When Bi3Te2Se (space group P3m1) is calculated with r2SCAN+D4 (remark: doubtful: the gap is so narrow that the bands may be inverted), the hole effective mass (harmonic mean over directions) is 0.137 m₀. We ran r2SCAN+D3(BJ) on common salt (space group Fm-3m, #225) (on the lattice of NaBr) (remark: without LO-TO splitting) and found that its highest optical phonon frequency at Γ is 115 1/cm. When NaCl (Fm-3m) is measured, the highest zone-centre phonon is 164 cm⁻¹ (film, far-infrared transmission). When HgBe2S2Se (space group Imm2, #44) is calculated with DFT-PBEsol, the ρ_calc is 5.553 g/cm3, the mean NN distance is 2.191 Å, the lattice parameter along the a axis is 3.623 Å, the unit cell dimension b is 11.20 Å, the length of lattice vector c is 5.331 Å and the mean bond length between the Be site and its 4 nearest neighbours is 2.153 Å. We ran DFT-PBEsol on LaYTa2O8 (space group P2, #3) (-2% biaxial strain in the (010) plane) and found that its strain energy is 10.80 meV per atom and its mean biaxial stress (tension positive) is -6.642 GPa. When RuCoNi (space group C2/m, #12) (-1.5% uniaxial strain along [010]) is calculated with DFT-r2SCAN, the maximum distance from Ru to its first-shell neighbors is 2.654 Å. We ran MACE-MPA-0 (machine-learned potential) on ordered NiAs0.5Sb0.5 (space group P-6m2, #187) (at 4 GPa) and found that its volume is 15.7 Å³ per atom. We ran GLLB-SC on BeBrCl (space group Ima2) (+1% uniaxial strain along [001]) and found that its conduction-band effective mass is 0.53 m₀. We ran PET-MAD-S 1.6 (machine-learned potential) on GaSbSeTe2 (space group Imm2, #44) and found that its heat of formation is -0.07 eV/atom. When LaCo2B2 (space group I4/mmm, #139) is calculated with revTPSS, the density of electronic states g(E) within roughly 0.2 eV on either side of the Fermi level is 0.444 states/eV per atom. We ran DFT-r2SCAN on Pt3Pd2Ni3Si4 (space group Pm, #6) (+0.5% uniaxial strain along [001]) and found that its calculated energy gap is 0.00 eV. When Janus SnSSe is calculated with PET-OMat-S+D3(BJ) (machine-learned potential), the polycrystalline shear modulus in the Voigt-Reuss-Hill approximation is 19.98 GPa, the polycrystalline Young's modulus (Hill) is 50.51 GPa, the elastic modulus C11 is 112.0 GPa, the elastic modulus C12 is 31.28 GPa, the elastic modulus C13 is 15.63 GPa and the elastic modulus C33 is 32.94 GPa. We ran r2SCAN+D3(BJ) on Al2Ga6Te3Se3S2 (space group Pm, #6) and found that its lattice parameter along the a axis is 6.625 Å, its unit cell dimension b is 3.838 Å, its length of lattice vector c is 16.39 Å, its ρ_calc is 4.607 g/cm3, its mean NN distance is 2.453 Å and its lattice parameter β (conventional cell) is 90.90 °. We ran DFT (LDA) on rock-salt zirconium(III) nitride (space group Fm-3m, #225) and found that its elastic modulus C44 is 129.5 GPa. As measured, ZrN (Fm-3m) has a C44 of 138 GPa (rock salt). When SnMoSeTe3 (space group P3m1, #156) is calculated with rev-vdW-DF2, the lattice parameter along the a axis is 3.609 Å, the length of lattice vector c is 14.45 Å, the ρ_calc is 6.894 g/cm3 and the mean NN distance is 2.821 Å. We ran DFT-PBE on Ge3N4 (space group Fd-3m) (on the lattice of Si3N4) and found that its lowest optical phonon frequency at Γ (imaginary shown as negative) is 162.3 1/cm, its average electronic part of the relative permittivity is 5.750, its directionally averaged long-wavelength refractive index is 2.398 and its birefringence (n_e − n_o) is 0.000. Experiment gives Ge3N4 (phase not stated) a refractive index of 2.11 (sputtered film, middle of transparent range). We ran DFT-PBEsol on manganese monotelluride (space group Cmcm, #63) (+2.4% uniaxial strain along [010]) and found that its maximum distance from Te to its first-shell neighbors is 2.860 Å and its strain averaged over the two transverse directions is -0.992 %. When M'-type yttrium orthotantalate (+2.25% shear strain between [010] and [100]) is calculated with SevenNet-0 (machine-learned potential), the strain energy is 1.163 meV per atom and the shear stress is 1.291 GPa. We ran DFT (LDA) on CuAl (space group P-6m2, #187) (-1.5% uniaxial strain along [0001]) and found that its volume is 12.8 Å³ per atom. As measured, unstrained CuAl (C2/m) has a volume of 14.03 Å³/atom (diffraction). When iron palladium (space group R-3m, #166) (-2% biaxial strain in the (0001) plane) is calculated with DFT (LDA), the total magnetic moment per atom is 1.53 μB per atom. In experiments on unstrained Fe0.5Pd0.5 (alloy, Fm-3m), the saturation moment per atom is 1.604 μB. We ran DFT-HSE06 on wurtzite gallium monoarsenide (space group P6_3mc, #186) and found that its calculated energy gap is 1.02 eV. In experiments on GaAs (zincblende, F-43m), the band gap is 1.42 eV (297 K, earlier measurement quoted from literature). When AgCuAl2 (space group Pmm2) (+3% uniaxial strain along [001]) is calculated with DFT-PBE, the volume is 15.5 Å³ per atom. We ran DFT-PBE on Na2BaMgPNO8 (space group P3, #143) (+1.2% uniaxial strain along [11-20]) (remark: doubtful) and found that its hole effective mass (harmonic mean over directions) is 3.465 m₀. When Ba3ZrTi2O9 (space group Cmmm) (+1.5% uniaxial strain along [100]) is calculated with MACE-MPA-0+D3(BJ) (machine-learned potential), the strain energy is 2.361 meV per atom and the stress along the uniaxial loading direction (positive for tension) is 3.666 GPa. When NaNbO2 (space group P3m1, #156) is calculated with MACE-MPA-0 (machine-learned potential) (remark: doubtful: it relaxed to a cell whose proportions differ from the given one's by over 8%), the polycrystalline shear modulus in the Voigt-Reuss-Hill approximation is 39.04 GPa, the polycrystalline Young's modulus (Hill) is 105.5 GPa, the elastic modulus C11 is 193.9 GPa, the elastic modulus C12 is 92.56 GPa, the elastic modulus C13 is 77.19 GPa and the elastic modulus C33 is 187.2 GPa.